Calculated properties

Compound  Symmetry  experiment  Theory  Remark  Enthalpy of formation [eV per atom]
Ni2CuAl  Pmmm  Ni2CuAl (alloy, Pm-3m): formation enthalpy = -155.6 kJ/mol (high-temperature direct reaction calorimetry)  hybrid DFT (HSE06)  doubtful: it includes the strain energy of another functional's geometry  -0.37
cubic Zn5NiSe8  F-43m, No. 216  -  DFT (PBEsol)  -  -0.25
trigonal MgY2S3  P-3m1, No. 164  -  MS0  doubtful: it includes the strain energy of another functional's geometry  -1.91
cubic MgScPtAu  F-43m, No. 216  -  MS0  doubtful: it includes the strain energy of another functional's geometry  -0.99
Nb2Rh9Zn  P4/mmm  -  hybrid DFT (HSE06)  -  -0.56
MgZn2V2O8  C2/m  -  hybrid DFT (HSE06)  -  -2.23
LaCoNiP2  I-4m2  -  BEEF-vdW  doubtful: it includes the strain energy of another functional's geometry  -0.94
SrPtGa  P-6m2  -  DFT (PBEsol)  -  -0.77
rhombohedral VMn3Te8  R-3m, No. 166  -  r2SCAN+rVV10  -  -0.43
Ti4Mn16Al3Ga  P-43m  -  PET-OMat-S (machine-learned potential)  -  -0.26
orthorhombic Hf2BC3  Imm2, No. 44  -  MACE-MPA-0 (machine-learned potential)  -  -0.17
PtPdV6Si2Ge2  Pm  -  DFT (PBEsol)  -  -0.40
orthorhombic Sr4Cu4Bi3Sb  Imm2, No. 44  -  DFT (PBEsol)  -  -0.58
trigonal Mn6FeCo3Ge6  P312, No. 149  -  MACE-MPA-0 (machine-learned potential)  -  -0.16
CaCuAuSiSe4  C2  -  DFT (PBEsol)  -  -0.63
rhombohedral Pt3Cu4  R3, No. 146  -  PET-MAD-S 1.6 (machine-learned potential)  -  -0.12
pyrochlore Sc2Si2O7  Fd-3m  -  DFT (r2SCAN)  -  -3.41
cubic Mg2Rh6C  Fm-3m, No. 225  -  PET-OMat-S (machine-learned potential)  -  -0.29
monoclinic ordered InSbTe0.5S2.5  Cm, No. 8  -  rVV10  -  -0.41
trigonal Tl2TaCl6  P-3m1, No. 164  -  PET-OMat-S (machine-learned potential)  -  -1.37
monoclinic Mg2Ga2Al3  C2/m, No. 12  -  DFT (LDA)  doubtful: it includes the strain energy of another functional's geometry  -0.08
tetragonal CaZn4Si3  P4/mmm, No. 123  -  DFT (PBEsol)  -  -0.16
orthorhombic Hf3SiN  Cmcm, No. 63  -  DFT (PBEsol)  -  -1.25
orthorhombic SrNi5P2  Immm, No. 71  -  PET-OMat-S (machine-learned potential)  -  -0.57